Computed values

r²SCAN predicts that Fr2Tl2I3Br [Pm] (remark: without LO-TO splitting) has a highest phonon wavenumber at q = 0 (without LO–TO splitting) of 72 cm⁻¹.
MACE-MPA-0 (machine-learned potential) gives trigonal intermetallic RuRh₂Ag [P3m1, No. 156] (remark: without LO-TO splitting) a highest phonon wavenumber at q = 0 (without LO–TO splitting) of 198 cm⁻¹.
PET-OMat-S (machine-learned potential) predicts that cubic intermetallic SrAl₂Y [Fm-3m, No. 225] (remark: without LO-TO splitting) has a highest phonon wavenumber at q = 0 (without LO–TO splitting) of 203 cm⁻¹.
rVV10 predicts that monoclinic WHf₂S₂Se₄ [C2, No. 5] (remark: without LO-TO splitting) has a highest phonon wavenumber at q = 0 (without LO–TO splitting) of 305 cm⁻¹.
PET-MAD-S 1.6 (machine-learned potential) predicts that rhombohedral GaAl₄N₂As₃ [R3m, No. 160] (under biaxial strain of -0.75% in the (0001) plane) (remark: without LO-TO splitting) has a highest phonon wavenumber at q = 0 (without LO–TO splitting) of 729 cm⁻¹.
GGA-PBEsol predicts that rhombohedral ordered Si₀.₅Ge₀.₁₂₅Sn₀.₃₇₅ [R3m, No. 160] (ε_biax = +2% in the (0001) plane, all other strains zero) (remark: without LO-TO splitting) has a highest phonon wavenumber at q = 0 (without LO–TO splitting) of 434 cm⁻¹.
HSE06 predicts that hexagonal Ti₂S (titanium sulfide) [P6₃/mmc, No. 194] (remark: without LO-TO splitting) has a highest phonon wavenumber at q = 0 (without LO–TO splitting) of 372 cm⁻¹.
r²SCAN gives orthorhombic ordered AlSb₀.₂As₀.₈ [Immm, No. 71] (remark: without LO-TO splitting) a highest phonon wavenumber at q = 0 (without LO–TO splitting) of 318 cm⁻¹.
GAM predicts that c-Zr₃N₄ (under biaxial strain of +1% in the (110) plane) (remark: without LO-TO splitting) has a highest phonon wavenumber at q = 0 (without LO–TO splitting) of 646 cm⁻¹.
SevenNet-0 (machine-learned potential) predicts that tetragonal AgAcPH [P4/nmm, No. 129] (+3.6% [100]/[001] shear strain) (remark: without LO-TO splitting) has a highest phonon wavenumber at q = 0 (without LO–TO splitting) of 916 cm⁻¹.
BEEF-vdW gives KAgTe [P4/nmm] (remark: without LO-TO splitting) a highest phonon wavenumber at q = 0 (without LO–TO splitting) of 120 cm⁻¹.
SOGGA gives rhombohedral ordered Mg₀.₂₅Hg₀.₇₅Se₀.₂₅Te₀.₇₅ [R3m, No. 160] (under biaxial strain of -0.8% in the (0001) plane) (remark: without LO-TO splitting) a highest phonon wavenumber at q = 0 (without LO–TO splitting) of 261 cm⁻¹.
r²SCAN predicts that tetragonal intermetallic LaScCu₂ [P4/mmm, No. 123] (lattice parameters set to LaScZn₂ values) (remark: without LO-TO splitting) has a highest phonon wavenumber at q = 0 (without LO–TO splitting) of 175 cm⁻¹.
vdW-DF gives tetragonal CuO (copper oxide) [P4₂/mmc, No. 131] (lattice parameters set to AgO values) (remark: without LO-TO splitting) a highest phonon wavenumber at q = 0 (without LO–TO splitting) of 302 cm⁻¹. In experiments on unstrained CuO (monoclinic tenorite, C2/c), the highest zone-centre phonon is 633.5 cm⁻¹ (powder, in situ Raman).
GGA-PBEsol gives cubic PbTiF₆ (lead titanium fluoride) [Fm-3m, No. 225] (remark: without LO-TO splitting) a highest phonon wavenumber at q = 0 (without LO–TO splitting) of 622 cm⁻¹.
GGA-PBEsol gives rhombohedral LaScS₂ (lanthanum scandium sulfide) [R3m, No. 160] (remark: without LO-TO splitting) a highest phonon wavenumber at q = 0 (without LO–TO splitting) of 320 cm⁻¹.